First-principles data

Al2 Cu3 Pt2 (R3m, #160) was studied in vdW-DF2 (remark: doubtful: it includes the strain energy of another functional's geometry), where its enthalpy of formation equals -0.13 eV/atom.
Within DFT-PBEsol, LiBi2NbO6 (R3) (remark: doubtful) is found to have an electron band mass of 0.96 m₀.
Au3 Cu1 O8 Rb4 (Cm, #8) (pressurized to 1.5 GPa) was studied in PET-OMAD-S (machine-learned potential), where its volume equals 19.7 Å^3/atom.
ordered GeSe$_{0.25}$Te$_{0.75}$ (Cm, #8) (-1.2% (001) biaxial strain) was studied in DFT-HSE06, where its computed smallest direct gap equals 0.963 eV, its total energy per atom referenced to zero strain equals 1.603 meV atom⁻¹ and its ⟨σ$_{∥}$⟩ (tension positive) equals -0.763 GPa.
Au1 K3 Na2 O2 Te1 (P-4m2, #115) was studied in RS-DDH+SOC, where its computed bandgap equals 3.46 eV.
ordered PtS$_{1.5}$Te$_{0.5}$ (P-1, #2) was studied in rMS-RPBEl (remark: doubtful: it includes the strain energy of another functional's geometry), where its enthalpy of formation equals -0.25 eV/atom.
Within rVV10, AsOF (Cc) is found to have a reciprocal of the direction-averaged inverse hole effective mass of 1.510 m₀.
ordered CoSi$_{0.5}$Ge$_{0.5}$ (Cm, #8) ([001] axis strained by +1.6%, remaining dimensions unchanged) was studied in DFT-r2SCAN, where its density of electronic states g(E) within roughly 0.2 eV on either side of the Fermi level equals 0.515 states/eV per atom, its total energy per atom referenced to zero strain equals 3.470 meV atom⁻¹ and its uniaxial stress (tension positive) equals 5.653 GPa.
Br6 Hf1 Sn1 (C2/m, #12) was studied in DFT (LDA), where its volume equals 30.5 Å^3/atom.
Within BEEF-vdW, NiCo2 (Fd-3m) (on the lattice of RhCo2) is found to have a density of electronic states g(E) within roughly 0.2 eV on either side of the Fermi level of 1.534 states/eV per atom, a spin polarization near the Fermi level of -80.52 %, a modulus of rigidity (Hill average) of 59.99 GPa, an E$_{VRH}$ of 155.8 GPa, a C$_{11}$ of 193.8 GPa and a C$_{12}$ of 96.31 GPa.
Within DFT-HSE06, Pb2ScBiO6 (R-3) is found to have a volume of 14.1 Å^3/atom.
Within DFT (LDA), Cu9 Mn2 Sb1 (P4/mmm, #123) (pressurized to 1.5 GPa) is found to have a computed bandgap of 0.00 eV.
In experiments on GaS (P63/mmc), the volume is 21.57 Å³/atom (diffraction). Within HSE06+D3, gallium(II) sulfide (P-3m1, #164) is found to have a volume of 21.8 Å^3/atom.
CdCoSe2 (P-4m2) was studied in rVV10 (remark: not the ground state), where its bulk elastic modulus equals 26 GPa.
Ba1 Cu2 In1 S4 (I-42m, #121) was studied in DFT-PBEsol, where its volume equals 21.6 Å^3/atom.
As1 La4 P1 Te2 (Pmm2, #25) (-3% (001) biaxial strain) was studied in DFT-r2SCAN, where its longest As bond length in the first coordination shell equals 3.071 Å and its relative change in the (001) interplanar spacing equals 2.444 %.
Within DFT-PBEsol, Ca2ZrO4 (I4/mmm) is found to have a volume of 14.2 Å^3/atom.
Within OFR2, C1 Mn2 (Pnnm, #58) (up-up-down-down antiferromagnetic order) (remark: doubtful: the result may owe much to the strain of another method's geometry) is found to have a highest spin magnetic moment among all atomic sites of 1.174 Bohr magnetons.
C1 Ge1 La1 Si1 W2 (P4mm, #99) was studied in DFT-PBEsol, where its lowest zone-center optical phonon frequency (negative if imaginary) equals 116.4 1/cm.
In experiments on BN (F-43m), the volume is 5.91 Å³/atom (diffraction). c-boron nitride was studied in revTPSS, where its volume equals 5.9 Å^3/atom.
Within DFT-PBEsol, Ag1 F1 Pb1 Se1 (P4/nmm, #129) (-2% (001) biaxial strain) (remark: doubtful: two programs disagree under PBEsol) is found to have an electron band mass of 0.32 m₀.
In experiments on C9H5N (P-1) at ambient pressure, the volume is 11.28 Å³/atom (120 K, diffraction). Within r2SCAN+D3(BJ), C$_{9}$H$_{5}$N (P-1, #2) (pressurized to 0.5 GPa) is found to have a volume of 10.4 Å^3/atom.
As3 N5 (C2/c, #15) was studied in PET-MAD-S 1.6 (machine-learned potential) (remark: without LO-TO splitting), where its highest phonon wavenumber at q = 0 (without LO–TO splitting) equals 1237 1/cm.
At1 Cl2 I1 (P-1, #2) (pressurized to 0.5 GPa) was studied in rVV10 (remark: doubtful: the gap is so narrow that the bands may be inverted), where its reciprocal of the direction-averaged inverse hole effective mass equals 0.445 m₀.
Within DFT-r2SCAN, As4 B1 In3 (Cm, #8) is found to have a bulk elastic modulus of 66 GPa.
In the lab, Cs2UO4 (I4/mmm) shows a formation enthalpy of -1926.3 kJ/mol (298 K). cesium uranate (I4/mmm, #139) was studied in SevenNet-0 (machine-learned potential), where its enthalpy of formation equals -2.68 eV/atom.
Within PET-OMat-S (machine-learned potential), FePtNi2 (P4/mmm) is found to have a lowest zone-center optical phonon frequency (negative if imaginary) of 139.2 1/cm.
Pb2 Ru1 (P4/mmm, #123) was studied in MACE-MPA-0 (machine-learned potential), where its modulus of rigidity (Hill average) equals 16.72 GPa, its E$_{VRH}$ equals 45.55 GPa, its C$_{11}$ equals 121.9 GPa, its C$_{12}$ equals 36.75 GPa, its C$_{13}$ equals 22.62 GPa and its C$_{33}$ equals 94.08 GPa.
Within r2SCAN+D3(BJ), Pt5Se6Te4 (P-3m1) (+1.5% uniaxial strain along [1-100], other dimensions held) is found to have a mean nearest-neighbour distance of 2.593 Å, a d$_{min}$(Se–first shell) of 2.551 Å and a longest Se bond length in the first coordination shell of 2.597 Å.
Within HSE06+BSE, LiCa2AgCl6 (R3) (at 0.5 GPa) is found to have an exciton binding energy (lowest direct state) of 1.379 eV, an E$_{X}$ (lowest bright state) of 4.566 eV, a reflectance (589 nm) of 9.118 % and an optical constant n at 589 nm of 1.865.
Within DFT-PBEsol, Ge1 Mo1 Si1 Ta1 Ti2 (Pm, #6) ([001], [010] shear strain component = +2.4%) is found to have a density of electronic states g(E) within roughly 0.4 eV on either side of the Fermi level of 0.685 states/eV per atom, a total energy per atom referenced to zero strain of 3.870 meV atom⁻¹ and a shearing stress of 3.360 GPa.
Au6 Mn1 Ta1 (C2/m, #12) was studied in DFT-r2SCAN, where its mass per unit volume equals 17.16 g/cm³, its mean nearest-neighbour distance equals 2.839 Å, its lattice constant a equals 8.879 Å, its cell length b equals 4.210 Å, its lattice parameter c equals 8.322 Å and its lattice parameter β (conventional cell) equals 118.1 degrees.